compound  symmetry  case  functional  remark  work function [eV]  experiment
MnP-type platinum monogermanide  Pnma, orthorhombic  (100) surface, 11.5 Å thick  r²SCAN  -  4.93  -
MoSiC2  P6_3mc, hexagonal  (11-20) surface, 6.2 Å thick  optB88-vdW  -  4.98  -
hcp thallium  -  (11-20) surface, 5.2 Å thick  GGA-PBE  -  3.71  Tl (P63/mmc): work function = 3.7 eV (average over several experimental determinations)
Cd2Ba3Sb4  C2/m, monoclinic  (010) surface, 9.9 Å thick  DFT-LDA  doubtful  3.58  -
PdCo2  P-3m1, trigonal  (11-20) surface, 5.3 Å thick  GGA-PBE  -  4.44  -
Sn2ZrPtS4Se4  -  neutral Sn-on-Se antisite (next to 2 Sn and 1 Zr) in a sheet, 36-atom cell  r²SCAN  doubtful  4.93  -
Nb5Se2S2  C2/m, monoclinic  (001) surface, 20.8 Å thick  GGA-PBEsol  -  3.57  -
fcc gold  -  (110) surface, 11.4 Å thick  GGA-PBE  -  4.97  work function = 5.37 eV (fcc, (110) face)
Ta3Ge2Si4  C2, monoclinic  (001) surface, 6.7 Å thick  GGA-PBE  -  4.21  -
IrMn3  -  (0001) thin film, film thickness ~8 Å  PW91  -  4.74  -
WP  -  (100) film, about 9 Å thick, with Sb for the outermost P  r²SCAN  -  4.86  -
TaCu  R-3m  (11-20) surface, 9.7 Å film  GGA-PBEsol  -  3.85  -
L11 CuNi  -  (11-20) surface, 3.7 Å thick  GGA-PBEsol  -  4.56  -
palladium diarsenide  Pa-3, cubic  (001) surface, 8.9 Å thick  r²SCAN  -  5.00  -
tungsten mononitride  P6_3mc, hexagonal  (10-10) surface, 5.0 Å thick  GGA-PBEsol  -  5.01  WN (phase not stated): work function = 5 eV
titanium diselenide  -  2D form  GGA-PBE  -  5.34  -